Crystal & Space group & Case & Functional & Computed direct band gap [eV] & experiment \\
\hline
double perovskite TiLa$_{2}$MgO$_{6}$ & - & +2% uniaxial strain along [100] & HSE06 & 4.735 & - \\
Mg$_{2}$SiO$_{4}$ (magnesium orthosilicate) & Pbam & - & HSE06@PBE & 6.474 & Mg2SiO4 (forsterite, Pnma): band gap 8.7 eV (300 K, normal-incidence specular reflectance) \\
rock-salt rubidium hydride & Fm$\bar{3}$m & - & HSE06@PBE & 3.824 & optical gap 4.91 eV (at an unstated temperature, by optical transmission) \\
HfS2 & P63mc & - & HSE06@PBE & 2.911 & - \\
Ga4Al2P5As & Pmm2 & - & HSE06 & 2.235 & - \\
In2Ga6Se5S3 & P3m1 & at 0.5 GPa & RPBE+D3 & 0.882 & - \\
defect chalcopyrite HgAl2Se4 & I-4 & -3% biaxial strain in the (110) plane & mBJ & 2.157 & - \\
hafnium zirconium sulfide Hf$_{2}$ZrS$_{6}$ & R$\bar{3}$ & +2% biaxial strain in the (0001) plane & GW (G0W0@PBE) & 2.519 & - \\
ordered Mg$_{0.25}$Zn$_{0.75}$O & P3m1 & - & GW (G0W0@PBEsol) & 2.551 & Mg0.25Zn0.75O (alloy, wurtzite, P63mc): band gap 3.8 eV (film, 300 K, optical absorption) \\
WMoS2Te2 & - & sheet, +2% biaxial strain in its plane & vdW-DF-cx & 1.069 & - \\
NaCu2Br3 & Cmcm & - & AM05 & 1.861 & - \\
CuAu-type In$_{0.5}$Ga$_{0.5}$P & - & - & LDA & 0.543 & In0.5Ga0.5P (alloy, F-43m): band gap 1.9 eV (295 K) \\
Sn$_{4}$Ge$_{4}$SeTe$_{7}$ & Cm & - & r2SCAN & 0.502 & - \\
calcium titanium oxide CaTi$_{2}$O$_{5}$ & Pmmn & at 15 GPa & HSE06 & 3.618 & - \\
tetragonal BaTiO3 & P4mm & - & PW91 & 2.272 & smallest direct gap 3.05 eV (298 K, optical absorption) \\
YIn2N3 & C2/c & -4.5% biaxial strain in the (001) plane, other dimensions held & GLLB-SC & 2.643 & - \\
ordered Mg$_{0.5}$Zn$_{0.5}$O & P$\bar{4}$m2 & +2% biaxial strain in the (001) plane & LDA & 2.074 & Mg0.5Zn0.5O (alloy, P63mc): band gap 4.5 eV (film) \\
ZnSiO$_{3}$ (zinc metasilicate) & R32 & +1.2% uniaxial strain along [0001] & HSE06@PBE & 5.272 & - \\
MgCd2S2Se & P3m1 & - & PBEsol & 1.017 & - \\
Ga3PSb2 & I-4m2 & - & HSE06 & 0.836 & - \\
TiO2 & P42/nmc & - & HSE06 & 4.047 & TiO2 (anatase, I41/amd): smallest direct gap 3.5 eV \\
Sn$_{2}$TiS$_{4}$Se$_{2}$ & P3m1 & - & HSE03 & 0.882 & - \\
PbCd4Se5 & Imm2 & +0.75% biaxial strain in the (010) plane & PBE & 1.343 & - \\
lithium calcium phosphide LiCaP & P$\bar{6}$2m & - & WC & 1.322 & - \\